CdBe4Te5 (I-4), temperature: 300 by r²SCAN+rVV10 -> lattice thermal conductivity along c at 300 K by the Boltzmann equation in r2SCAN 11.16 W/(m K)
CuKTb2Te4(001) surface (Cmcm, #63) by r2SCAN -> surface energy 0.3 J/m2
CsErTe2 (P6_3/mmc, #194) by r²SCAN+rVV10 (remark: 4f moments left out) -> magnetic moment 0.0 μB/atom
Sc5SiTe5 (C2/m), (20-1) surface by r2SCAN -> surface energy 0.5 J/m2
BaMg3GeN4 (P-1) by HSE06 -> computed band gap 3.6 eV
Hg2La (P6/mmm, #191) by rev-vdW-DF2 -> magnetic moment 0.0 μB/atom
BiRhTe (P213) by HSEsol -> magnetic moment 0.0 μB/atom
rhombohedral BiFeO3 (R3c), temperature: 300 by HSE06 (remark: without scattering by spins) -> lattice thermal conductivity in its best direction at 300 K by the Boltzmann equation in HSE06 3.52 W/(m K), mean lattice thermal conductivity with one isotope of each element at 300 K by the Boltzmann equation in HSE06 3.41 W/(m K), lattice thermal conductivity along a at 300 K by the Boltzmann equation in HSE06 3.52 W/(m K), lattice thermal conductivity along b at 300 K by the Boltzmann equation in HSE06 3.52 W/(m K), lattice thermal conductivity along c at 300 K by the Boltzmann equation in HSE06 3.17 W/(m K) [experimental value: thermal conductivity 2.17 W/(m K) (295 K, optothermal Raman thermometry)]